Formula, Space group, Functional, Polycrystalline longitudinal sound velocity [km/s], Transverse elastic wave velocity in the polycrystal [km/s], Elastic Debye temperature θ_D [K], observed
La2Cu2GeSn, P-6m2, DFT (PBEsol), 4.359, 2.474, 289.2, -
BaSr₂Pd₆Sn₃, C2/m, DFT (PBEsol), 3.580, 1.892, 218.5, -
LiTiIrSn, F4̄3m, PET-OMAD-S (machine-learned potential), 4.715, 2.385, 321.1, -
La₂AgAuO₆, Pm, DFT (PBEsol), 4.824, 2.542, 345.0, -
Ta₈MnMo, P1̄, DFT (PBEsol), 4.412, 2.058, 270.1, -
NbW3, P4/mmm, DFT (PBEsol), 5.271, 2.795, 368.6, -
Al₄PAs₃, Pm, r2SCAN meta-GGA, 6.436, 3.664, 431.1, -
AlN, Fm-3m, DFT-LDA, 11.94, 7.583, 1236, "AlN (P63mc): longitudinal speed of sound = 10400 m/s (single crystal, thickness extensional mode), Debye temperature = 950 K; AlN (wurtzite, P63mc): transverse speed of sound = 6333 m/s"
TaNb₃Co₄Si₄, P4̄3m, DFT (PBEsol), 6.875, 3.868, 526.2, -
HfCu₄Zn, F4̄3m, MACE-MPA-0 (machine-learned potential), 4.540, 2.350, 327.9, -
InGaAlN₃, Pmm2, DFT (PBEsol), 7.091, 3.894, 560.1, -
CdZn₃Te₃Se, Pmm2, DFT (PBEsol), 3.702, 1.938, 212.9, -
InGa₂Al₂As₅, Imm2, r2SCAN meta-GGA, 5.158, 2.971, 341.3, -
Hf₂ScCu₃Al₆, C2/m, DFT (PBEsol), 5.731, 3.411, 448.8, -
NiSn₂, Fm3̄m, DFT (PBEsol), 4.142, 2.056, 253.9, -
AlInP₂, Cm, PET-OMAD-S (machine-learned potential), 5.668, 3.034, 355.8, -
IrGe, P213, MACE-MPA-0 (machine-learned potential), 4.311, 1.798, 247.3, "IrGe (Pnma): Debye temperature = 160 K (polycrystal, calorimetric, T^3 term of normal-state low-temperature heat capacity)"
V₄Si₃Ge, R3, DFT (PBEsol), 7.363, 4.006, 563.2, -
TiTaNb₂, Fm3̄m, PET-OMAD-S (machine-learned potential), 4.063, 1.383, 181.3, -
WMoNiAl, F4̄3m, EAM (force field), 4.603, 2.214, 297.8, -
TaVNi6, Cmmm, DFT (PBEsol), 6.036, 3.198, 473.4, -
CaIn₂PbI₅Br, P1, HSE06 hybrid DFT, 2.194, 1.051, 99.42, -
LaLi4In, Cmmm, DFT (PBEsol), 3.768, 2.141, 253.7, -
Si₆C₃SnGe₂, Fmm2, PET-MAD-S 1.6 (machine-learned potential), 7.034, 4.009, 515.8, -